SevenNet-0+D3(BJ) (machine-learned potential) gives In$_{2}$SeS (P$\bar{3}$m1) a Voigt–Reuss–Hill shear modulus of 14.03 GPa, a modulus of elasticity (Hill average) of 37.21 GPa, an elastic constant C$_{11}$ of 73.53 GPa, an elastic constant C$_{12}$ of 35.47 GPa, an elastic constant C$_{13}$ of 16.85 GPa and an elastic constant C$_{33}$ of 49.11 GPa. DFT (PBEsol) predicts that HfSiO$_{4}$ (Pmn2$_{1}$) has a Voigt–Reuss–Hill shear modulus of 127.0 GPa, a modulus of elasticity (Hill average) of 324.7 GPa, a Poisson's ratio ν$_{H}$ in the Hill approximation of 0.278, a polycrystalline P-wave velocity of 7.473 km/s, a S-wave velocity of the polycrystalline material of 4.142 km/s and a Debye temperature Θ$_{D}$ from the average sound velocity of 635.2 K. Experimentally, HfSiO4 (I41/amd) has a Young's modulus of 297 GPa (powder, nanoindentation). SevenNet-l3i5 (machine-learned potential) predicts that ScLuLa$_{2}$O$_{6}$ (R3) has a Voigt–Reuss–Hill shear modulus of 51.51 GPa, a modulus of elasticity (Hill average) of 132.6 GPa, an elastic constant C$_{11}$ of 210.4 GPa, an elastic constant C$_{12}$ of 89.03 GPa, an elastic constant C$_{13}$ of 53.54 GPa and an elastic constant C$_{33}$ of 147.1 GPa. GFN1-xTB (tight binding) gives InGa2Al3As3P3 (P1) a Voigt–Reuss–Hill shear modulus of 26.84 GPa, a modulus of elasticity (Hill average) of 70.58 GPa, a largest normal-mode wavenumber at the simulation cell's Brillouin-zone center of 401.8 1/cm, a Poisson's ratio ν$_{H}$ in the Hill approximation of 0.315, a Vickers hardness predicted by an empirical model of 4.052 GPa and a polycrystalline P-wave velocity of 4.990 km/s. MACE-MPA-0 (machine-learned potential) gives Al$_{4}$ZrBaSi$_{4}$ (P2/m) a Voigt–Reuss–Hill shear modulus of 34.92 GPa, a modulus of elasticity (Hill average) of 89.92 GPa, a largest normal-mode wavenumber at the simulation cell's Brillouin-zone center of 375.7 1/cm, a Poisson's ratio ν$_{H}$ in the Hill approximation of 0.287, a polycrystalline P-wave velocity of 5.727 km/s and a S-wave velocity of the polycrystalline material of 3.128 km/s. DFT (PBEsol) gives beta-HgS (remark: doubtful) a Voigt–Reuss–Hill shear modulus of 13.78 GPa, a modulus of elasticity (Hill average) of 38.41 GPa, an elastic constant C$_{11}$ of 68.60 GPa, an elastic constant C$_{12}$ of 56.05 GPa, an elastic constant C$_{44}$ of 23.16 GPa and a Poisson's ratio ν$_{H}$ in the Hill approximation of 0.394. As measured, HgS (F-43m) has a C11 of 81.3 GPa (cubic), a C12 of 62.2 GPa (β, 300 K) and a C44 of 26.4 GPa (cubic). MACE-MPA-0 (machine-learned potential) predicts that SnGaInMgN$_{4}$ (Pm) has a Voigt–Reuss–Hill shear modulus of 61.64 GPa, a modulus of elasticity (Hill average) of 158.8 GPa, a largest normal-mode wavenumber at the simulation cell's Brillouin-zone center of 629.5 1/cm and an energy of mixing ΔE$_{mix}$ (reference states: MgGa$_{2}$SnN$_{4}$ and MgIn$_{2}$SnN$_{4}$, both in space group Pm) of -4.989 meV per atom. DFT (PBE) gives BaSrTiSnO6 (Pmmm) a Voigt–Reuss–Hill shear modulus of 92.44 GPa, a modulus of elasticity (Hill average) of 230.5 GPa, a largest normal-mode wavenumber at the simulation cell's Brillouin-zone center of 727.6 1/cm, a Poisson's ratio ν$_{H}$ in the Hill approximation of 0.247, a polycrystalline P-wave velocity of 6.752 km/s and a S-wave velocity of the polycrystalline material of 3.916 km/s. PET-OMat-S (machine-learned potential) predicts that NiPdCo (P3m1) has a Voigt–Reuss–Hill shear modulus of 81.42 GPa, a modulus of elasticity (Hill average) of 212.5 GPa, an elastic constant C$_{11}$ of 314.2 GPa, an elastic constant C$_{12}$ of 131.6 GPa, an elastic constant C$_{13}$ of 102.4 GPa and an elastic constant C$_{33}$ of 334.0 GPa. DFT (PBE) gives Sn$_{4}$PbSeTe$_{4}$ (I4/mmm) a Voigt–Reuss–Hill shear modulus of 27.42 GPa, a modulus of elasticity (Hill average) of 68.25 GPa, an elastic constant C$_{11}$ of 78.24 GPa, an elastic constant C$_{12}$ of 47.93 GPa and an elastic constant C$_{13}$ of 7.52 GPa. SevenNet-0 (machine-learned potential) predicts that Cd$_{4}$ZnMgO$_{6}$ (Cm) has a Voigt–Reuss–Hill shear modulus of 25.21 GPa, a modulus of elasticity (Hill average) of 69.85 GPa, a largest normal-mode wavenumber at the simulation cell's Brillouin-zone center of 498.8 1/cm and an energy of mixing ΔE$_{mix}$ (reference states: MgZn$_{5}$O$_{6}$ and MgCd$_{5}$O$_{6}$, both in space group P31m) of -3.309 meV per atom. PET-OMAD-S (machine-learned potential) gives MoTaN$_{2}$ (P3m1) a Voigt–Reuss–Hill shear modulus of 209.0 GPa, a modulus of elasticity (Hill average) of 518.3 GPa, an elastic constant C$_{11}$ of 559.5 GPa, an elastic constant C$_{12}$ of 201.1 GPa, an elastic constant C$_{13}$ of 191.7 GPa and an elastic constant C$_{33}$ of 715.5 GPa. PET-OMat-S (machine-learned potential) predicts that Ti8CN3 (Cmmm) has a Voigt–Reuss–Hill shear modulus of 120.7 GPa, a modulus of elasticity (Hill average) of 300.0 GPa, a Poisson's ratio ν$_{H}$ in the Hill approximation of 0.243, a polycrystalline P-wave velocity of 8.609 km/s, a S-wave velocity of the polycrystalline material of 5.017 km/s and a Debye temperature Θ$_{D}$ from the average sound velocity of 711.8 K. PET-MAD-S 1.6 (machine-learned potential) predicts that ReCsN$_{2}$F$_{2}$ (C2/c) has a Voigt–Reuss–Hill shear modulus of 11.62 GPa, a modulus of elasticity (Hill average) of 30.80 GPa, a Poisson's ratio ν$_{H}$ in the Hill approximation of 0.325, a polycrystalline P-wave velocity of 2.861 km/s, a S-wave velocity of the polycrystalline material of 1.456 km/s and a Debye temperature Θ$_{D}$ from the average sound velocity of 180.7 K. MEAM (force field) predicts that Cu$_{2}$Co (Fm$\bar{3}$m) has a Voigt–Reuss–Hill shear modulus of 49.22 GPa, a modulus of elasticity (Hill average) of 127.6 GPa, an elastic constant C$_{11}$ of 162.2 GPa, an elastic constant C$_{12}$ of 75.12 GPa and an elastic constant C$_{44}$ of 53.41 GPa. SevenNet-0+D3(BJ) (machine-learned potential) gives Sn$_{3}$N$_{4}$ (P31c) a Voigt–Reuss–Hill shear modulus of 38.72 GPa, a modulus of elasticity (Hill average) of 102.4 GPa, an elastic constant C$_{11}$ of 152.3 GPa, an elastic constant C$_{12}$ of 76.36 GPa, an elastic constant C$_{13}$ of 63.48 GPa and an elastic constant C$_{33}$ of 151.1 GPa. Experiment gives Sn3N4 (γ, spinel, Fd-3m) a shear modulus of 64 GPa (nanoindentation).